Computed values

Compound & Symmetry & Case & Theory & Remark & Result & experiment \\
\hline
cubic Ag1 Ni2 Sn1 & Fm$\bar{3}$m, no. 225 & - & DFT (PBE) & - & formation energy -0.04 eV/atom & - \\
trigonal Mo1 S2 Se2 V1 & P3m1, no. 156 & - & PBE+D3(BJ) & - & volume 18.1 Å³/atom & - \\
tetragonal Co1 Mn1 Ni6 & P4/mmm, no. 123 & - & PET-OMat-S (machine-learned potential) & - & bulk modulus 181 GPa & - \\
orthorhombic AlOCl (aluminium oxychloride) & Pmmn, no. 59 & - & DFT-LDA & - & volume 14.2 Å³/atom & volume 16.71 Å³/atom (diffraction) \\
Hg3S2Se & P3m1 & - & PW91 & doubtful & shear modulus (Hill average) 14.19 GPa; Young's modulus (Hill average) 38.72 GPa; elastic constant C11 71.55 GPa; elastic constant C12 38.08 GPa; elastic constant C13 32.86 GPa; elastic constant C33 79.18 GPa & - \\
trigonal C1 Ga2 S1 & P3m1, no. 156 & ε$_{biax}$ = +3% in the (0001) plane, all other strains zero & HSE06@PBE & - & theoretical smallest direct gap 1.599 eV & - \\
hexagonal As1 Cr2 P1 & P$\bar{6}$m2, no. 187 & at 4.5 gigapascals & optB88-vdW & - & density of states within about 0.2 eV of the Fermi level 0.650 states/eV per atom; spin polarisation near the Fermi level 22.65 %; largest spin moment on one atom 2.076 μB & - \\
monoclinic Au1 Na1 Te4 & P2/c, no. 13 & at 2 gigapascals & r2SCAN meta-GGA & - & longest distance from Te to its first shell of neighbours 2.763 Å; change in volume -8.907 % & - \\
orthorhombic Ge3 O8 Si1 & Immm, no. 71 & at 6 gigapascals & HSE06@PBE & - & theoretical band gap 4.51 eV & - \\
orthorhombic Ca1 S2 Se1 Zn2 & Imm2, no. 44 & - & GLLB-SC & - & electron effective mass 0.27 m_e & - \\
GeSiO4 & P21 & -0.75% biaxial strain in the (001) plane & DFT (PBE) & - & lattice constant a 5.041 Å; lattice constant b 5.077 Å; lattice constant c 7.155 Å; density 2.987 g/cm³; mean distance to the nearest neighbour 1.673 Å; shortest distance from Ge to its first shell of neighbours 1.754 Å & - \\
cubic Co3 Fe1 & Pm$\bar{3}$m, no. 221 & - & DFT (PBE) & - & density of states within about 0.2 eV of the Fermi level 1.019 states/eV per atom; spin polarisation near the Fermi level -68.08 %; largest spin moment on one atom 2.605 μB; energy relative to the Pmm2 structure -32.22 meV/atom & - \\
monoclinic O5 Sb1 Ta1 & P2/m, no. 10 & - & DFT-LDA & doubtful: it includes the strain energy of another functional's geometry & formation energy -2.35 eV/atom & - \\
In2GaAlN4 & Pm & +3% biaxial strain in the (010) plane, other dimensions held & GFN1-xTB (tight binding) & - & energy relative to the unstrained cell 15.66 meV/atom; mean in-plane stress, positive in tension 5.331 GPa & - \\
orthorhombic O6 Pb2 Sn1 Zr1 & Amm2, no. 38 & - & HSE03 & - & theoretical smallest direct gap 3.122 eV & - \\
ZnSO4 & F-43m & - & DFT (PBEsol) & - & lowest optical phonon at the zone centre (negative if imaginary) -122.1 cm⁻¹ & - \\